ZrNiCuSi₂ in I-4m2, No. 119, Y_Zr, sublattice concentration 1/5 by HSEsol -> density of states N(E) averaged over approximately EF ± 0.4 eV 0.230 states/eV per atom
mullite-type Bi₂Fe₄O₉, N_O (site 3 of 4), sublattice concentration 1/18 by vdW-DF2 (remark: not the ground state; doubtful: the moment doesn't fit the electron count, so bands are partly filled on this k-mesh) -> calculated E_gap (HOMO-LUMO) 0.000 eV
SrRuGe₃ in P6₃/mmc, No. 194 by DFT (PBEsol) -> cell volume per atom 19 Å³ per atom
MgAg₂SiS₄ in I-42m, No. 121, Mg_Si⁰, 32-site supercell, all Δμ = 0 relative to the elemental phases by PET-OMat-S+D3(BJ) (machine-learned potential) -> defect formation enthalpy ΔHf 0.8 eV
Ta₂WSn in Ama2, No. 40 by rSCAN -> density of states N(E) averaged over approximately EF ± 0.4 eV 0.462 states/eV per atom
(100)-oriented RuCu₅ surface in C2/m, No. 12, film 3.8 angstroms in thickness by optB88-vdW (remark: doubtful: it includes the strain energy of another functional's geometry) -> E_surf 1.6 J m⁻²
Ta5W3 in R32 by revTPSS (remark: doubtful: it includes the strain energy of another functional's geometry) -> mixing energy relative to W and Ta in the Pm-3n structure 25.24 meV per atom
Al₂Si₂O₇ in C2/m, No. 12 by DFT (PBEsol) -> compression modulus 200 GPa
KZn4P3 in R-3m by CAM-B3LYP -> calculated widest gap in the density of states around EF 3.807 eV, calculated E_gap (HOMO-LUMO) 3.807 eV
Hf₂WIrO₈ in Cmm2, No. 35 by HISS -> density of states N(E) averaged over approximately EF ± 0.4 eV 0.132 states/eV per atom
WMo₇ in R-3m, No. 166, Nb_Mo (site 1 of 3), sublattice concentration 1/28 by DFT (PBEsol) -> substitution energy E_sub -0.4 eV
BeCu₂Cl₄ in I-42m, No. 121, Vac_Cu⁰, 35-site supercell, all Δμ = 0 relative to the elemental phases by PET-OMat-S (machine-learned potential) -> defect formation enthalpy ΔHf -0.7 eV
Sc6AsP2Sb3 in C2/m by optB88-vdW (remark: doubtful: it includes the strain energy of another functional's geometry) -> excess enthalpy over a mechanical mixture of R-3m Sc₂AsSb and R-3m Sc₂PSb 2.006 meV per atom
ZrNiInSe₃ in Cmcm, No. 63, Mn_Ni, sublattice concentration 1/6 by r2SCAN+rVV10 (remark: doubtful: the run may have ended in a false, metastable or unconverged electronic or spin state) -> near-EF spin polarization -33.47 %, total magnetization of the cell 8.458 μ_B
NbW₄Mo in C2/m, No. 12 by DFT (PBEsol) -> density of states N(E) averaged over approximately EF ± 0.2 eV 0.410 states/eV per atom, G_Hill 142.7 GPa, isotropic Young's modulus in the Voigt–Reuss–Hill (VRH) scheme 368.4 GPa, polycrystalline Poisson's ratio ν (Hill average) 0.291, polycrystalline longitudinal elastic wave velocity vl 5.479 km s⁻¹, polycrystalline transverse sound velocity 2.976 km s⁻¹
HfAgZn, (100) surface slab, ~8 Å thick, indexed on the ordered crystal's axes, outermost Ag replaced by Au by hybrid DFT (HSE06) -> density of states N(E) averaged over approximately EF ± 0.2 eV 0.548 states/eV per atom
Mg3PtAu2 in P4/mmm, (110) surface, 11.2 Å film by BLYP -> calculated band gap Eg 0.0 eV
NbO₂F in Imma, No. 74 by hybrid DFT (HSE06) -> calculated band gap Eg 3.4 eV; vs experiment: NbO2F (alloy, Pm-3m): band gap 3.29 eV (UV-vis diffuse reflectance)
(110)-oriented Co₂Pt₂Cu surface in Imm2, No. 44, film 4.3 angstroms in thickness by hybrid DFT (HSE06) (remark: doubtful: the run may have ended in a false, metastable or unconverged electronic or spin state) -> density of states N(E) averaged over approximately EF ± 0.2 eV 0.346 states/eV per atom, near-EF spin polarization -7.60 %, largest local spin magnetic moment μ_spin 2.284 μ_B
Ir₂PtAl₃ in P4/mmm, No. 123 by PET-OMat-S (machine-learned potential) -> C44 95.03 GPa, polycrystalline Poisson's ratio ν (Hill average) 0.322, polycrystalline longitudinal elastic wave velocity vl 4.956 km s⁻¹, polycrystalline transverse sound velocity 2.538 km s⁻¹, elastic Debye temperature θD 350.4 K
L10 AuCu, Ga_Cu, sublattice concentration 1/16 by DFT (PBEsol) (remark: doubtful: it relaxed to a cell whose proportions differ from the given one's by over 8%) -> substitution energy E_sub -0.3 eV
sphalerite-type CdTe, Sn_Cd, sublattice concentration 1/16 by hybrid DFT (HSE06) -> calculated widest gap in the density of states around EF 1.096 eV, calculated E_gap (HOMO-LUMO) 1.096 eV; vs experiment: undoped CdTe (F-43m): band gap 1.45 eV (bulk)
Cs₅AuAs₂ in R-3m, No. 166 by AM05 -> conduction-band effective mass 0.21 mₑ
Ti₄SnBiN₂ in P-6m2, No. 187, Vac_N⁰, 32-site supercell by MVS -> density of states N(E) averaged over approximately EF ± 0.4 eV 0.639 states/eV per atom
D019 MoCo₃ in P6₃/mmc, No. 194 by PBEsol+DMFT -> long-time d-shell moment in the paramagnet (maximum over sites) 0.238 μ_B, max. instantaneous d moment 1.765 μ_B
fergusonite YNbO₄ in C2/c, No. 15, Ag_Y, sublattice concentration 1/8 by hybrid DFT (HSE06) -> calculated widest gap in the density of states around EF 3.473 eV, calculated E_gap (HOMO-LUMO) 1.454 eV; vs experiment: undoped YNbO4 (C2/c): band gap 4.1 eV
SnGeSe₄ in Pc, No. 7, Se_Sn⁰, 36-site supercell by hybrid DFT (HSE06) -> average outward movement of the atoms coordinating the defect site -0.095 Å, maximum change in position of a host atom 0.538 Å
HfVGa, (100) surface slab, ~9 Å thick, indexed on the ordered crystal's axes, outermost Ga replaced by In by DFT (PBEsol) -> calculated band gap Eg 0.0 eV
(10-10)-oriented PbAl₂ZrO₆ surface in P-3m1, No. 164, film 6.0 angstroms in thickness by DFT (r2SCAN) -> E_surf 0.3 J m⁻²
Cs₂Ca₂AsSb in P4mm, No. 99 by PET-OMat-S (machine-learned potential) -> C44 6.10 GPa, polycrystalline Poisson's ratio ν (Hill average) 0.262, polycrystalline longitudinal elastic wave velocity vl 2.844 km s⁻¹, polycrystalline transverse sound velocity 1.614 km s⁻¹, elastic Debye temperature θD 154.9 K
CoNi₄ in I4/m, No. 87 by EAM (force field) -> compression modulus 179 GPa
MgPb₃S₄ in R-3m, No. 166 by HISS -> calculated band gap Eg 1.0 eV